Within PBEsol, Au2LiRb (space group P4/mmm) (at 2 GPa) is found to have a length of lattice vector a of 3.240 Å, a unit cell dimension c of 7.802 Å, a theoretical density of 9.863 g/cm^3 and an avg. NN distance rNN of 2.832 Å. AlNbO4 (space group Pbcn) was studied in LDA (remark: doubtful), where its me* equals 0.98 m₀. Within PET-OMAD-S (machine-learned potential), ZrSi6C5Ge2 (space group R3m) is found to have an elastic stiffness c11 of 167.9 GPa, an elastic stiffness c12 of 103.7 GPa, an elastic stiffness c13 of 45.49 GPa, an elastic stiffness c33 of 174.0 GPa and an elastic stiffness c44 of -126.7 GPa. Within LDA, Au (space group Fm-3m) is found to have a N(E) within ~0.2 eV of EF of 0.280 states/eV per atom, a ⟨vF⟩ of 13.46 10⁵ m/s, an isotropic shear modulus μ (Hill approximation) of 25.07 GPa, a Young's modulus E in the Hill approximation of 72.13 GPa, an elastic stiffness c11 of 213.5 GPa and an elastic stiffness c12 of 186.1 GPa. Experiment gives Au (Fm-3m) a shear modulus of 28 GPa (fcc, polycrystal), a Young's modulus of 78 GPa (fcc), a C11 of 186 GPa (single crystal, 298 K, adiabatic) and a C12 of 157 GPa (fcc, single crystal, 298 K). Within r²SCAN+D3(BJ), Cd4Se2STe (space group Pmm2) (+3% uniaxial strain along [100]) is found to have a calculated minimum direct energy gap of 0.952 eV. rock-salt CuO (on the lattice of NiO) was studied in PET-OMat-S (machine-learned potential), where its bulk modulus K equals 161 GPa. Within GFN1-xTB (tight binding), rutile TiO2 is found to have a cell volume per atom of 9.3 Å^3/atom. Measurements on it find a volume of 10.41 Å³/atom (diffraction). Within revPBE, rutile NbO2 (space group P42/mnm) is found to have a N(E) within ~0.2 eV of EF of 0.537 states/eV per atom. Within optB86b-vdW, ZrHf (space group P-3m1) is found to have a formation enthalpy of 0.00 eV/atom. Within PBE, PtCoTi2Zr2 (space group C2/m) is found to have a N(E) within ~0.2 eV of EF of 0.926 states/eV per atom. Within PBEsol, wurtzite AlN (space group P63mc) is found to have a cell volume per atom of 10.5 Å^3/atom. In experiments on AlN (P63mc), the volume is 10.43 Å³/atom (diffraction). Within PBEsol, SnSiO4 (space group Cmmm) (+1.6% uniaxial strain along [100]) is found to have a static k value of 12.6. AgBiO2 (space group R-3m) was studied in r²SCAN+D4, where its cell volume per atom equals 18.2 Å^3/atom. Within HSE06@PBE, Ga3P2As (space group Imm2) is found to have a calculated minimum direct energy gap of 2.223 eV. Within PBEsol, PdCo3GeSi3 (space group Pm) is found to have a cell volume per atom of 12.5 Å^3/atom. Within MACE-MPA-0 (machine-learned potential), PbSiGe2 (space group P3m1) (-2.4% uniaxial strain along [1-100]) is found to have a strain energy of 2.814 meV/atom and a uniaxial normal stress (compression negative) of -1.411 GPa. Within PBE, Ge5Si11 (space group Pm) (+1% biaxial strain in the (001) plane) is found to have a cell volume per atom of 21.8 Å^3/atom. ZrSiC2 (space group P-4m2) was studied in PBE (remark: without LO-TO splitting), where its highest phonon wavenumber at q = 0 (without LO–TO splitting) equals 711 cm-1. Ge2HfTiO6 (space group P4/mmm) was studied in r²SCAN, where its me* equals 0.28 m₀. Within PET-OMAD-S (machine-learned potential), Nb3Ta2C5 (space group R-3m) is found to have a bulk modulus K of 285 GPa. Within PET-OMAD-S (machine-learned potential), TiSiC2 (space group P3m1) is found to have a lowest optical phonon frequency at Γ (imaginary shown as negative) of 71.53 cm-1. MoTi3N4 (space group Cmmm) was studied in PBEsol, where its length of lattice vector a equals 5.978 Å, its unit-cell edge length b equals 8.447 Å, its unit cell dimension c equals 2.982 Å, its theoretical density equals 6.518 g/cm^3 and its avg. NN distance rNN equals 2.092 Å. Within r²SCAN, MoNb (space group Cmmm) (+3% biaxial strain in the (100) plane) is found to have a length of lattice vector a of 3.154 Å, a unit-cell edge length b of 4.733 Å, a unit cell dimension c of 4.640 Å, a theoretical density of 9.056 g/cm^3, an avg. NN distance rNN of 2.805 Å and a shortest Mo nearest-neighbour distance of 2.805 Å. GaIn2N3 (space group Imm2) was studied in PET-MAD-S 1.6 (machine-learned potential), where its formation enthalpy equals -0.27 eV/atom. TlGaSeTe (space group C2) was studied in MACE-MPA-0 (machine-learned potential), where its formation enthalpy equals -0.32 eV/atom. Within rigid-ion Morse (force field), ZnO (space group P42/mnm) is found to have a cell volume per atom of 12.1 Å^3/atom. When ZnO (P63mc) is measured, the volume is 11.90 Å³/atom (293 K, diffraction). A sheet of SrZrTe6 (+1.5% biaxial strain in its plane) was studied in PBE, where its N(E) within ~0.2 eV of EF equals 0.417 states/eV per atom. Ti2SrBaO6 (space group Fm-3m) (+2.4% biaxial strain in the (001) plane, other dimensions held) was studied in PBEsol (remark: doubtful), where its hole conductivity effective mass (directional harmonic mean) equals 1.179 m₀. CuAu-type GaInAs2 (+1.5% uniaxial strain along [110]) was studied in PBE, where its calculated band gap Eg equals 0.00 eV. Experimentally, Ga0.5In0.5As (alloy) has a band gap of 0.8 eV (polycrystal, 100 K, direct, n = 5e16 to 2.5e18 cm-3, photoconductivity). CuZnMg (space group Imma) was studied in PBE+D3(BJ), where its cell volume per atom equals 14.7 Å^3/atom. Within PBEsol, AlTi2La3O9 (space group P4/mmm) (+1% biaxial strain in the (100) plane) is found to have a cell volume per atom of 11.7 Å^3/atom. Ga5N2P2As (space group I-4m2) was studied in PBEsol, where its cell volume per atom equals 16.7 Å^3/atom.